Calculated properties

PBEsol predicts that GaPN2O (Cm) (-1.5% biaxial strain in the (001) plane) has a lattice constant a of 5.263 Å, a lattice constant b of 8.661 Å, a lattice constant c of 5.066 Å, a density of 4.164 g/cm³, a mean distance to the nearest neighbour of 1.649 Å and a shortest distance from P to its first shell of neighbours of 1.565 Å.
PBE predicts that CoCaGe2 (Immm, orthorhombic) has a lattice constant a of 4.278 Å, a lattice constant b of 8.726 Å and a lattice constant c of 15.68 Å.
PBEsol gives CuGaInO4 (R3m, rhombohedral) (-1% [0001] uniaxial strain) a lattice constant a of 3.395 Å, a lattice constant c of 24.31 Å, a density of 6.408 g/cm³, a mean distance to the nearest neighbour of 1.965 Å, a shortest distance from In to its first shell of neighbours of 2.175 Å and a longest distance from In to its first shell of neighbours of 2.245 Å.
PBEsol predicts that Be4TeO7 (F-43m, cubic) has a lattice constant a of 7.605 Å, a density of 4.163 g/cm³ and a mean distance to the nearest neighbour of 1.655 Å. When it is measured, a = 7.577 Å (cubic, neutron powder diffraction) and the density is 4.2 g/cm³ (cubic, powder, measured density).
PBE predicts that NbZrHf2O8 (Pmm2, orthorhombic) (-0.75% [100] uniaxial strain) has a lattice constant a of 3.568 Å, a lattice constant b of 3.611 Å, a lattice constant c of 10.42 Å, a density of 8.274 g/cm³, a mean distance to the nearest neighbour of 2.060 Å and a shortest distance from Nb to its first shell of neighbours of 2.039 Å.
PBEsol gives Sn2CGe (Pmn21, orthorhombic) (under an applied pressure of 3 GPa) a lattice constant a of 3.833 Å, a lattice constant b of 7.920 Å, a lattice constant c of 5.433 Å, a density of 6.485 g/cm³, a mean distance to the nearest neighbour of 2.277 Å and a shortest distance from Ge to its first shell of neighbours of 2.551 Å.
PBE+U gives GdRu2Zn10 (Cmcm) a lattice constant a of 8.859 Å, a lattice constant b of 10.66 Å and a lattice constant c of 8.825 Å.
PBEsol predicts that TaY3O7 (C2221, orthorhombic) (biaxial ε∥ = -1.5%, (001) plane) has a lattice constant a of 7.354 Å, a lattice constant b of 10.28 Å, a lattice constant c of 7.480 Å, a density of 6.573 g/cm³, a mean distance to the nearest neighbour of 2.078 Å and a shortest distance from Ta to its first shell of neighbours of 1.935 Å. In experiments on TaY3O7 (C2221), a = 7.424, b = 10.476, c = 7.452 Å (diffraction, on the paper's own axes).
PBE predicts that Fe2MoB4 (Immm, orthorhombic) (biaxial ε∥ = +0.75%, (100) plane) has a lattice constant a of 2.967 Å, a lattice constant b of 3.116 Å, a lattice constant c of 12.69 Å, a density of 7.105 g/cm³, a mean distance to the nearest neighbour of 1.949 Å and a shortest distance from Fe to its first shell of neighbours of 2.077 Å. Measurements on Fe2MoB4 (Immm) find a = 2.987, b = 3.097, c = 12.75 Å (single crystal, 293 K, single-crystal X-ray diffraction, on the paper's own axes).
PBE+D3(BJ) gives Sn2Re2S7Se (P3m1) a lattice constant a of 3.432 Å, a lattice constant c of 23.43 Å, a density of 6.345 g/cm³ and a mean distance to the nearest neighbour of 2.503 Å.
PBEsol predicts that Fe3Co2 (I4/mmm) (+2.25% biaxial strain in the (001) plane) has a lattice constant a of 2.862 Å, a lattice constant c of 13.71 Å, a density of 8.445 g/cm³, a mean distance to the nearest neighbour of 2.441 Å, a shortest distance from Co to its first shell of neighbours of 2.441 Å and a longest distance from Co to its first shell of neighbours of 2.442 Å.
rev-vdW-DF2 predicts that YbGePCl (R3m) (+0.8% biaxial strain in the (0001) plane) has a lattice constant a of 3.842 Å, a lattice constant c of 22.55 Å, a density of 5.395 g/cm³, a mean distance to the nearest neighbour of 2.618 Å, a shortest distance from Yb to its first shell of neighbours of 2.690 Å and a longest distance from Yb to its first shell of neighbours of 2.855 Å.
PBEsol predicts that YBiV2O8 (I-4m2) (-3% biaxial strain in the (110) plane) has a lattice constant a of 7.260 Å, a lattice constant c of 6.138 Å, a density of 5.431 g/cm³, a mean distance to the nearest neighbour of 1.814 Å, a shortest distance from V to its first shell of neighbours of 1.704 Å and a longest distance from V to its first shell of neighbours of 1.710 Å.
PBEsol gives NiCoSi4 (P4/mmm, tetragonal) a lattice constant a of 3.775 Å, a lattice constant c of 5.324 Å, a density of 5.033 g/cm³, a mean distance to the nearest neighbour of 2.301 Å, a shortest distance from Ni to its first shell of neighbours of 2.322 Å and a longest distance from Ni to its first shell of neighbours of 2.322 Å.
r²SCAN gives Al (Fm-3m) (at 6 GPa) a lattice constant a of 3.915 Å, a density of 2.987 g/cm³, a mean distance to the nearest neighbour of 2.768 Å, a shortest distance from Al to its first shell of neighbours of 2.768 Å, a longest distance from Al to its first shell of neighbours of 2.768 Å and a change in volume of -5.482 %. Measurements on Al (fcc, Fm-3m) at ambient pressure find a = 4.05 Å (298 K, X-ray diffraction) and a density of 2.7 g/cm³.
PBEsol predicts that NaYZr2O6 (P4/mmm) (at 4 GPa) has a lattice constant a of 3.995 Å, a lattice constant c of 8.206 Å, a density of 4.949 g/cm³, a mean distance to the nearest neighbour of 2.173 Å and a mean distance from the Zr site to its 6 nearest neighbours of 2.038 Å.